Computed values

PBE+D3 run on rutile CoF₂ (remark: D3 may have made this false) finished: polycrystalline shear modulus G = 32.2 GPa, E (polycrystalline average) = 87.8 GPa, effective isotropic Poisson ratio = 0.363, second-order elastic constant C11 = 119 GPa, second-order elastic constant C12 = 101 GPa, second-order elastic constant C13 = 86.6 GPa [measured: shear modulus 37.71 GPa (rutile, 298 K, Hill average from single-crystal elastic constants, ultrasonic pulse), Poisson's ratio 0.347 (rutile, 298 K, Hill average from single-crystal elastic constants, ultrasonic pulse)]
r2SCAN+D4 run on corundum-type Ti₂O₃ finished: polycrystalline shear modulus G = 97.7 GPa, E (polycrystalline average) = 257 GPa, effective isotropic Poisson ratio = 0.317, second-order elastic constant C11 = 362 GPa, second-order elastic constant C12 = 162 GPa, second-order elastic constant C13 = 185 GPa [measured: shear modulus 94.51 GPa (α-Al2O3 type, 296 K, Hill average of single-crystal constants, ultrasonic pulse), Poisson's ratio 0.303 (α-Al2O3 type, 300 K, Hill average of single-crystal constants, ultrasonic pulse)]
OFR2 run on ZrSiS [P4/nmm] finished: polycrystalline shear modulus G = 97.9 GPa, E (polycrystalline average) = 238 GPa, effective isotropic Poisson ratio = 0.214, second-order elastic constant C11 = 270 GPa, second-order elastic constant C12 = 77.4 GPa, second-order elastic constant C13 = 82.5 GPa
BEEF-vdW run on Cd2SiO4 [Fddd] finished: polycrystalline shear modulus G = 39.8 GPa, E (polycrystalline average) = 106 GPa, effective isotropic Poisson ratio = 0.334, second-order elastic constant C11 = 159 GPa, second-order elastic constant C12 = 52.2 GPa, second-order elastic constant C13 = 115 GPa
vdW-DF3-opt2 run on rock-salt CrN finished: polycrystalline shear modulus G = 154 GPa, E (polycrystalline average) = 386 GPa, effective isotropic Poisson ratio = 0.258 [measured: Young's modulus 400 GPa (B1-NaCl); CrN (Fm-3m): Poisson's ratio 0.22 (film)]
r²SCAN run on rock-salt YS finished: polycrystalline shear modulus G = 48.0 GPa, E (polycrystalline average) = 124 GPa, second-order elastic constant C11 = 242 GPa, second-order elastic constant C12 = 29.3 GPa, second-order elastic constant C13 = 29.3 GPa, second-order elastic constant C33 = 242 GPa [measured: shear modulus 48.88 GPa (single crystal, isotropic average of ultrasonic single-crystal elastic constants), Young's modulus 125.5 GPa (single crystal, isotropic average of ultrasonic single-crystal elastic constants), C11 250 GPa, C12 20 GPa]
PBE0 run on Be₂C [Fm3̄m] finished: polycrystalline shear modulus G = 249 GPa, E (polycrystalline average) = 538 GPa, effective isotropic Poisson ratio = 0.0800, second-order elastic constant C11 = 613 GPa, second-order elastic constant C12 = 13.5 GPa, second-order elastic constant C13 = 13.5 GPa [measured: Young's modulus 343 GPa (cubic, 293 K), Poisson's ratio 0.1 (ceramic, 298 K, hot pressed, 92% dense, 90-96% pure)]
RPBE run on post-perovskite CaIrO₃ finished: polycrystalline shear modulus G = 66.9 GPa, E (polycrystalline average) = 174 GPa, effective isotropic Poisson ratio = 0.299, second-order elastic constant C11 = 348 GPa, second-order elastic constant C12 = 75.1 GPa, second-order elastic constant C13 = 53.7 GPa
SCAN run on Mg2Pb [Fm-3m] finished: polycrystalline shear modulus G = 29.6 GPa, E (polycrystalline average) = 71.8 GPa, effective isotropic Poisson ratio = 0.211, second-order elastic constant C11 = 76.1 GPa, second-order elastic constant C12 = 24.2 GPa, second-order elastic constant C13 = 24.2 GPa [measured: shear modulus 28.3 GPa, Young's modulus 68.2 GPa, Poisson's ratio 0.21, C11 71.7 GPa, C12 22.1 GPa]
r2SCAN+D3 run on YbTe [Fm-3m] finished: polycrystalline shear modulus G = 33.0 GPa, E (polycrystalline average) = 79.3 GPa, effective isotropic Poisson ratio = 0.203, second-order elastic constant C11 = 121 GPa, second-order elastic constant C12 = 6.4 GPa, second-order elastic constant C13 = 6.4 GPa
r²SCAN run on rhombohedral Sb [R-3m] finished: polycrystalline shear modulus G = 24.7 GPa, E (polycrystalline average) = 59.7 GPa, second-order elastic constant C11 = 97.1 GPa, second-order elastic constant C12 = 25.6 GPa, second-order elastic constant C13 = 19.3 GPa, second-order elastic constant C33 = 31.9 GPa [measured: shear modulus 20 GPa (trigonal), Young's modulus 78 GPa (293 K), C11 101 GPa (trigonal, single crystal, 298 K), C12 34.5 GPa (single crystal, 295 K), C13 27 GPa (trigonal, single crystal, 298 K), C33 42.73 GPa (single crystal, 298 K)]
r2SCAN+D4 run on Ti3SiC2 [P63/mmc] finished: polycrystalline shear modulus G = 151 GPa, E (polycrystalline average) = 361 GPa, effective isotropic Poisson ratio = 0.194, second-order elastic constant C11 = 389 GPa, second-order elastic constant C12 = 92.2 GPa, second-order elastic constant C13 = 107 GPa [measured: shear modulus 133.6 GPa (298 K, ultrasonic sound velocity), Young's modulus 320 GPa (approximate value), Poisson's ratio 0.192]
LAK run on rock-salt SrTe [Fm-3m] finished: polycrystalline shear modulus G = 22.5 GPa, E (polycrystalline average) = 55.7 GPa, effective isotropic Poisson ratio = 0.239, second-order elastic constant C11 = 81.8 GPa, second-order elastic constant C12 = 12.4 GPa, second-order elastic constant C13 = 12.4 GPa
rVV10 run on alpha-BiB₃O₆ [C2] finished: polycrystalline shear modulus G = 30.3 GPa, E (polycrystalline average) = 75.2 GPa, effective isotropic Poisson ratio = 0.242, second-order elastic constant C11 = 220 GPa, second-order elastic constant C12 = 64.6 GPa, second-order elastic constant C13 = 67.9 GPa
r2SCAN+D3 run on geikielite (MgTiO₃) [R3̄] finished: polycrystalline shear modulus G = 97.5 GPa, E (polycrystalline average) = 249 GPa, effective isotropic Poisson ratio = 0.275, second-order elastic constant C11 = 352 GPa, second-order elastic constant C12 = 150 GPa, second-order elastic constant C13 = 95.6 GPa
BLYP run on MnV2O4 [Fd-3m] finished: polycrystalline shear modulus G = 36.4 GPa, E (polycrystalline average) = 102 GPa, effective isotropic Poisson ratio = 0.393, second-order elastic constant C11 = 192 GPa, second-order elastic constant C12 = 142 GPa, second-order elastic constant C13 = 142 GPa
HSE run on CsCl-type YMg finished: polycrystalline shear modulus G = 27.0 GPa, E (polycrystalline average) = 67.4 GPa, effective isotropic Poisson ratio = 0.247, second-order elastic constant C11 = 60.9 GPa, second-order elastic constant C12 = 36.3 GPa, second-order elastic constant C13 = 36.3 GPa [measured: shear modulus 26.8 GPa (Voigt average from measured stiffnesses), C11 53.3 GPa, C12 36.4 GPa]
optB88-vdW run on cubic Co₃O₄ finished: polycrystalline shear modulus G = 82.2 GPa, E (polycrystalline average) = 219 GPa, effective isotropic Poisson ratio = 0.329, second-order elastic constant C11 = 304 GPa, second-order elastic constant C12 = 166 GPa, second-order elastic constant C13 = 166 GPa [measured: shear modulus 83.7 GPa (polycrystal, 295 K, resonant ultrasound spectroscopy), Young's modulus 219 GPa (polycrystal, 295 K, resonant ultrasound spectroscopy), Poisson's ratio 0.308 (polycrystal, 295 K, resonant ultrasound spectroscopy)]
r2SCAN0 run on zinc-blende GaSb [F-43m] finished: polycrystalline shear modulus G = 39.2 GPa, E (polycrystalline average) = 96.3 GPa, effective isotropic Poisson ratio = 0.229, second-order elastic constant C11 = 95.7 GPa, second-order elastic constant C12 = 40.8 GPa, second-order elastic constant C13 = 40.8 GPa [measured: shear modulus 34.2 GPa (isotropic average of measured elastic constants), Young's modulus 76 GPa (sphalerite), Poisson's ratio 0.31 (zincblende), C11 88.5 GPa (cubic, 298 K), C12 40.4 GPa (cubic, 298 K)]
PBE+U run on alpha-ZrW₂O₈ finished: polycrystalline shear modulus G = 31.0 GPa, E (polycrystalline average) = 83.5 GPa, effective isotropic Poisson ratio = 0.348, second-order elastic constant C11 = 143 GPa, second-order elastic constant C12 = 66.0 GPa, second-order elastic constant C13 = 66.0 GPa [measured: C11 128.4 GPa (alpha, cubic, 300 K, resonant ultrasound), C12 75.5 GPa (0 K, resonant ultrasound)]
vdW-DF2 run on magnesite (MgCO₃) [R3̄c] finished: polycrystalline shear modulus G = 64.5 GPa, E (polycrystalline average) = 160 GPa, effective isotropic Poisson ratio = 0.244, second-order elastic constant C11 = 241 GPa, second-order elastic constant C12 = 67.6 GPa, second-order elastic constant C13 = 52.1 GPa [measured: shear modulus 68 GPa (magnesite, single crystal, 298 K, isotropic average), Young's modulus 169.7 GPa (magnesite), Poisson's ratio 0.247 (magnesite), C11 260.3 GPa (Brillouin spectroscopy), C12 75.6 GPa (magnesite), C13 59.6 GPa (Brillouin spectroscopy)]
GGA-PBEsol run on Al [Fm3̄m] finished: polycrystalline shear modulus G = 33.1 GPa, E (polycrystalline average) = 87.7 GPa, effective isotropic Poisson ratio = 0.324, second-order elastic constant C11 = 121 GPa, second-order elastic constant C12 = 64.5 GPa, second-order elastic constant C13 = 64.5 GPa [measured: shear modulus 27 GPa (fcc), Young's modulus 69 GPa (wire), Poisson's ratio 0.345 (293 K, isotropic aggregate), C11 106.8 GPa (single crystal, 300 K), C12 62 GPa (fcc)]
PBE0 run on Sr(NO₃)₂ [Pa3̄] finished: polycrystalline shear modulus G = 11.3 GPa, E (polycrystalline average) = 30.2 GPa, effective isotropic Poisson ratio = 0.340, second-order elastic constant C11 = 41.2 GPa, second-order elastic constant C12 = 26.6 GPa, second-order elastic constant C13 = 26.6 GPa [measured: shear modulus 11.5 GPa (293 K, Hill average of single-crystal elastic constants), Young's modulus 36 GPa (298 K, Hill average of single-crystal elastic constants), Poisson's ratio 0.302 (298 K, Hill average of single-crystal elastic constants), C11 42.81 GPa (298 K), C12 29.21 GPa (293 K, ultrasonic)]
revTPSS run on bct In finished: polycrystalline shear modulus G = 10.3 GPa, E (polycrystalline average) = 28.8 GPa, effective isotropic Poisson ratio = 0.398, second-order elastic constant C11 = 73.7 GPa, second-order elastic constant C12 = 28.0 GPa, second-order elastic constant C13 = 41.2 GPa [measured: shear modulus 3.73 GPa (face-centred tetragonal), Young's modulus 10.5 GPa (298 K), Poisson's ratio 0.45 (tetragonal), C11 45.35 GPa (bct, single crystal, 300 K), C12 40.56 GPa (bct, single crystal, 77 K), C13 40.5 GPa (single crystal, 293 K)]